Calculated properties

We ran MACE-MPA-0 (machine-learned potential) on AlMn₂ (No. 139) (-0.5% biaxial strain in the (110) plane) and found that its atomic volume is 11.6 A^3/atom.

When scheelite-type CaMoO4 (I41/a) is calculated with vdW-DF3-opt1, the K_0 is 87 GPa. Experimentally, CaMoO4 (I41/a) has a bulk modulus of 80.5 GPa (single crystal, 298 K, Reuss value from single-crystal elastic constants).

We ran MACE-MPA-0 (machine-learned potential) on PbZnNaSb (No. 216) and found that its atomic volume is 27.1 A^3/atom.

We ran r2SCAN on strontium zirconium trioxide (No. 63) (at 5 GPa) and found that its longest Zr bond length in the first coordination shell is 2.083 angstrom and its dilatation ΔV/V is -2.895 %.

We ran AM05 on In₄PSb₃ (No. 121) and found that its elastic modulus C44 is 30.11 GPa, its VRH Poisson's ratio is 0.282, its empirical-model Hv is 3.522 GPa, its polycrystalline longitudinal sound velocity is 3.764 km s⁻¹, its polycrystalline shear wave velocity is 2.075 km s⁻¹ and its Debye temperature Θ_D from the average sound velocity is 215.1 K.

When In₃AgP₂Te₂ (No. 115) is calculated with r2SCAN, the lowest zone-center optical phonon frequency (negative if imaginary) is 25.90 cm-1.

When Rh₂Ni₂WNb (No. 44) is calculated with SevenNet-l3i5 (machine-learned potential), the ΔH_f is -0.14 eV atom⁻¹.

We ran PET-OMat-S (machine-learned potential) on manganese disilicide (No. 225) (remark: without LO-TO splitting) and found that its top zone-centre optical mode is 316 cm-1.

We ran HSE06 on alpha-quartz silicon(IV) oxide (+1.2% shear strain between [11-20] and [0001]) and found that its computed direct gap E_g,dir is 8.018 eV, its median of the optical transition energies is 15.88 eV, its E_strained − E_unstrained is 0.293 meV atom⁻¹ and its τ is 0.650 GPa. Experiment gives unstrained SiO2 (P42/mnm) an optical gap of 8.75 eV (single crystal, 290 K, optical absorption threshold).

We ran HSEsol on Al₃GaBN₅ (No. 160) and found that its computed band gap is 3.67 eV.

We ran PBEsol on Ni₃SrB (No. 74) and found that its lowest zone-center optical phonon frequency (negative if imaginary) is 110.2 cm-1.

We ran PBE0@PBE on kyanite (Al₂SiO₅) (-2.4% uniaxial strain along [100], other dimensions held) and found that its computed direct gap E_g,dir is 8.851 eV. When unstrained Al2SiO5 (kyanite, P-1) is measured, the band gap is 9.4 eV (300 K, normal-incidence specular reflectance).

We ran PET-OMat-S (machine-learned potential) on TiCr6Ge6 (P6/mmm) and found that its Hill shear modulus is 99.09 GPa, its Young's modulus E in the Hill approximation is 247.2 GPa, its elastic modulus C11 is 282.6 GPa, its elastic modulus C12 is 103.8 GPa, its elastic modulus C13 is 89.60 GPa and its elastic modulus C33 is 340.2 GPa.

We ran PBEsol+DMFT on CoHgS₂ (No. 166) and found that its computed band gap is 0.00 eV.

We ran r2SCAN on Cr₂V₂C₃ (No. 12) (+1% biaxial strain in the (001) plane) and found that its longest C bond length in the first coordination shell is 2.078 angstrom and its ε_⊥ (normal to the (001) plane) is -0.506 %.

We ran PBEsol on GaAlB₄ (No. 70) and found that its DOS near E_F (about ±0.4 eV) is 0.139 states/eV per atom and its energy difference ΔE with respect to the Immm ordered configuration is 2.744 meV atom⁻¹.

When CuNiO2 (I4122) (+1% biaxial strain in the (100) plane) is calculated with PBEsol, the computed band gap is 0.00 eV. When CuNiO2 (phase not stated) is measured, the band gap is 2.4 eV (sol-gel film on p-Si).

We ran LDA on CSi₃ (No. 115) (remark: doubtful: it includes the strain energy of another functional's geometry) and found that its ΔH_f is 0.24 eV atom⁻¹.

We ran r²SCAN+rVV10 on C6H14F2N2O10Sn2 (P-1) and found that its computed direct gap E_g,dir is 3.187 eV.

We ran PBEsol on V₂Sc₂O₇ (No. 12) (spins alternating (110) planes) and found that its DOS near E_F (about ±0.4 eV) is 0.526 states/eV per atom, its maximum local spin moment is 0.001 μ_B and its ΔE with respect to the FM-initialized state is 212.2 meV per V atom.

When Pd4Ag2ZnGa (P4/mmm) is calculated with r2SCAN, the K_0 is 146 GPa.

We ran MACE-MPA-0 (machine-learned potential) on AlAu₅ (No. 59) and found that its Hill shear modulus is 17.71 GPa, its Young's modulus E in the Hill approximation is 50.76 GPa, its VRH Poisson's ratio is 0.433, its polycrystalline longitudinal sound velocity is 3.078 km s⁻¹, its polycrystalline shear wave velocity is 1.056 km s⁻¹ and its Debye temperature Θ_D from the average sound velocity is 137.3 K.

We ran PBEsol on GaAlTe₂ (No. 129) (-1% biaxial strain in the (001) plane) and found that its atomic volume is 23.9 A^3/atom.

When PbMn₂MgO₆ (No. 146) is calculated with MACE-MPA-0 (machine-learned potential) (remark: doubtful: this method may have relaxed the cell to another structure than the given one), the lowest zone-center optical phonon frequency (negative if imaginary) is -46.26 cm-1.